First-principles data

| Formula | Space group | Case | observed | Functional | Remark | Computed min. direct gap [eV] |
|---|---|---|---|---|---|---|
| (11-20)-oriented trigonal GaBN2 surface | P3m1 | 4.3 Å thick | - | vdW-DF-cx | - | 1.550 |
| (11-20)-oriented rhombohedral ordered LiTa0.5Nb0.5O3 surface | R-3 | 7.8 Å thick | - | WC | doubtful: the cell's symmetry or starting geometry may have kept it from a lower structure | 2.619 |
| (110)-oriented tetragonal AuRbO surface | I4/mmm | 7.0 Å thick | - | HSE06@PBE | - | 2.913 |
| β-GaSe | P63/mmc | sheet, 1 layer | bulk GaSe (P63/mmc): smallest direct gap = 1.97 eV (powder, diffuse reflectance) | HSE | - | 3.056 |
| 2H-WS2 | P63/mmc | freestanding sheet, 2-layer stack | bulk WS2 (P63/mmc): smallest direct gap = 1.98 eV (300 K, A exciton transition energy, exciton binding not added) | DFT-LDA | - | 1.981 |
| (11-20)-oriented trigonal ordered In0.5Al0.5N surface | P3m1 | 6.7 Å thick | In0.5Al0.5N (alloy, wurtzite, P63mc): optical gap = 2.56 eV (film, sputtered on sapphire, degenerate n-type 10^20-10^21 cm-3, Burstein-Moss shifted) | GGA-PBE | - | 1.106 |
| orthorhombic GaTeCl | Pnnm | freestanding sheet, 2-layer stack | - | PBE+D3(BJ) | - | 2.255 |
| monoclinic BiSbTe3 | P21/m | freestanding sheet, thickness 1 layer | - | HSE06@PBE | - | 1.429 |
| (110)-oriented tetragonal MgGeP2 surface | I-42d | 4.1 Å thick | bulk MgGeP2 (sphalerite, F-43m): band gap = 2.0 eV | GGA-PBEsol | - | 1.371 |
| orthorhombic GeS | - | freestanding sheet, 2-layer stack | bulk GeS (Pnma): smallest direct gap = 1.59 eV (single crystal, 295 K, photoreflectance) | optB86b-vdW | - | 1.562 |
| BaSnS2 | P21/c | (010) surface, 12.5 Å film | bulk BaSnS2 (monoclinic, P21/c): band gap = 2.4 eV | HSE06@PBE | - | 2.723 |
| (10-10)-oriented 2H-SiC surface | - | d_slab = 8.0 Å, hydrogen termination | bulk SiC (3C, F-43m): smallest direct gap = 5.8 eV (X5v-X1c critical point transition, assigned with band calculation, reflectivity) | HSE06@PBE | - | 4.226 |
| GeSi2N4 | P21/m | (010) surface, 5.9 Å film | - | HSE06@PBE | - | 2.958 |
| Ge4H | - | freestanding sheet | - | GGA-PBE | - | 0.383 |
| HfZrSe4 | C2/m | sheet, 2 layers | - | rSCAN | - | 0.614 |
| orthorhombic SnHfS4 | Imma | - | - | r²SCAN | - | 0.709 |
| (11-20)-oriented rhombohedral ordered Cd0.5Zn0.5O surface | R3m | 6.9 Å thick | - | HSE | - | 2.203 |
| monoclinic BiSb5Te9 | Cm | freestanding sheet, 2-layer stack | - | PBE+D3(BJ) | - | 0.442 |
| 3R-MoSe2 | R3m | - | MoSe2 (P63/mmc): smallest direct gap = 1.55 eV (single crystal, 300 K, A exciton transition energy, exciton binding not added, piezoreflectance) | r²SCAN+rVV10 | - | 1.641 |
| (11-20)-oriented rhombohedral ordered Mg0.5Zn0.5Se surface | R3m | 16.6 Å thick | - | HSE06@PBE | - | 2.834 |
| (11-20)-oriented rhombohedral ordered Sc0.5Ga0.5N surface | R-3m | 6.2 Å thick | - | GGA-PBEsol | - | 1.075 |
| (0001)-oriented β-Ge3N4 surface | P63/m | 4.6 Å thick | - | PBE0@PBE | - | 2.356 |
| 1T-HfS2 | P-3m1 | freestanding sheet, 2-layer stack | - | HSE06@PBE | - | 3.055 |
| monoclinic TiHf2S6 | C2/m | - | - | HSE | - | 1.372 |
| (11-20)-oriented trigonal MgGeN2 surface | P3m1 | 8.0 Å thick | MgGeN2 (Pna21): band gap = 4.28 eV (film, optical transmittance) | HSE06@PBE | - | 1.983 |
| monoclinic Sn2GeSe6 | C2/m | freestanding sheet, thickness 1 layer | - | HSE06+D3(BJ) | - | 0.998 |
| (100)-oriented tetragonal Al2GaAs3 surface | I-4m2 | 6.0 Å thick | - | GGA-PBEsol | - | 0.608 |
| (100)-oriented orthorhombic Ga2InPAs2 surface | Imm2 | 6.1 Å thick | - | HSE06@PBE | - | 1.524 |
| rhombohedral ordered AlP0.75As0.25 | R3m | - | - | HSE06+D3(BJ) | - | 3.042 |
| tetragonal CdTeMoO6 | P-421m | freestanding sheet, 2-layer stack | bulk CdTeMoO6 (tetragonal, P-421m): band gap = 3.59 eV | r²SCAN+D3(BJ)-ATM | - | 3.594 |
| (10-10)-oriented trigonal Ca2SrF6 surface | P-3m1 | 10.2 Å thick | - | HSE06@PBE | - | 7.917 |
| (11-20)-oriented trigonal Ga2BAs3 surface | P3m1 | 3.9 Å thick | - | HSE | - | 2.444 |